First-principles data

- corundum-type indium oxide (R-3c), (0001) surface, 9.8 Å thin film: PBE0@PBE computed minimum vertical band gap 3.349 eV [measured: bulk In2O3 (Ia-3): band gap 2.6 eV]
- orthorhombic zinc monoantimonide (Pbca), (010) surface, 3.8 Å thin film: PBE0@PBE computed minimum vertical band gap 2.519 eV
- ordered AlP0.25As0.5Sb0.25 (R3m): revTPSS computed minimum vertical band gap 0.805 eV
- Li2MgSnGe2 (R3m), (11-20) surface, 4.5 Å film: PBE computed minimum vertical band gap 0.439 eV
- hafnium oxide, thin film exposing the (100) face, approximately 9 Å thick, with Sn on the outermost Hf sites: LDA computed minimum vertical band gap 0.658 eV
- NaSbSSe (R3m): HSE06@PBE computed minimum vertical band gap 1.669 eV
- alumina (R-3), (11-20) surface, 7.2 Å thin film: PBE0@PBE computed minimum vertical band gap 6.108 eV [measured: bulk Al2O3 (hR10, R-3c): band gap 8.7 eV (ceramic, >99% purity)]
- Ga2Al2GeO8 (C2/m), (001) surface, 15.2 Å film: LDA computed minimum vertical band gap 1.338 eV
- lithium zinc phosphide, thin film exposing the (110) face, approximately 8 Å thick, with Ag on the outermost Li sites: r²SCAN computed minimum vertical band gap 0.769 eV
- RbInS2 (I-42d): HSE06@PBE computed minimum vertical band gap 2.848 eV
- PbTiCl6 (R3): rev-vdW-DF2 computed minimum vertical band gap 2.018 eV
- BiSbSTe2 (R3m), freestanding sheet, layer number N = 1: PBE0@PBE computed minimum vertical band gap 2.097 eV
- GaAl2P3 (P3m1): HSE06@PBE computed minimum vertical band gap 3.083 eV
- ordered W0.75Mo0.25S1.75Te0.25 (Cm): LDA computed minimum vertical band gap 1.511 eV
- In3Se2S (Cm): HSE06@PBE computed minimum vertical band gap 1.022 eV
- ordered ZnS0.5Te0.5 (P3m1): HSE06 computed minimum vertical band gap 1.295 eV
- ordered Cd0.25Hg0.5Zn0.25S (Cm), (010) surface, 10.3 Å thin film: PBE+D4 computed minimum vertical band gap 1.099 eV
- Al4P3As (Cm), (010) surface, 7.8 Å film: PBEsol computed minimum vertical band gap 1.450 eV
- ordered MoS0.25Se1.75 (Cm): HSE06@PBE computed minimum vertical band gap 1.756 eV
- LaYGeI2 (R3m), freestanding sheet, 2-layer-thick film: r²SCAN computed minimum vertical band gap 0.487 eV
- PbCdSeTe (R3m), (11-20) surface, 8.5 Å film: HSE06 computed minimum vertical band gap 2.132 eV
- molybdenum trioxide-II: LDA computed minimum vertical band gap 2.566 eV [measured: MoO3 (orthorhombic alpha-MoO3, Pnma): smallest direct gap 3.2 eV (nanostructure, diffuse reflectance spectroscopy)]
- In4AlP3As2 (R3m), (11-20) surface, 8.3 Å film: HSE03 computed minimum vertical band gap 1.850 eV
- Li3Ga2AlO6 (C2/m), (010) surface, 8.6 Å thin film: HSE06@PBE computed minimum vertical band gap 4.358 eV
- orthorhombic CaCl2 (Pnnm), (001) surface, 4.1 Å film: HSE06 computed minimum vertical band gap 6.850 eV [measured: bulk CaCl2 (Pnnm): band gap 10.5 eV (single crystal, XPS and quantum yield)]
- ordered AlAs0.75Sb0.25 (R3m), (11-20) surface, 6.2 Å thin film: PBE computed minimum vertical band gap 0.162 eV
- YSc2In2N5 (Imm2), (010) surface, 6.9 Å film: PBE computed minimum vertical band gap 0.869 eV
- α-quartz germanium dioxide (P3221), (0001) surface, 9.4 Å thin film: PBE computed minimum vertical band gap 3.142 eV [measured: bulk GeO2 (hexagonal, quartz type, P3121): band gap 6.6 eV]
- chalcopyrite copper aluminum diselenide, (110) surface, 7.9 Å thin film: PBE computed minimum vertical band gap 1.614 eV [measured: bulk CuAlSe2 (I-42d): band gap 2.67 eV (direct)]
- α-lead fluoride (Pnma), (010) surface, 7.7 Å thin film: LAK computed minimum vertical band gap 4.893 eV [measured: bulk PbF2 (cubic, Fm-3m): band gap 5.0 eV]
- ordered Ga0.5Al0.5As (R3m), (11-20) surface, 4.0 Å thin film: HSE06 computed minimum vertical band gap 2.651 eV
- Li3Cl2I (I4/mmm), (110) surface, 5.5 Å thin film: PBE0@PBE computed minimum vertical band gap 6.833 eV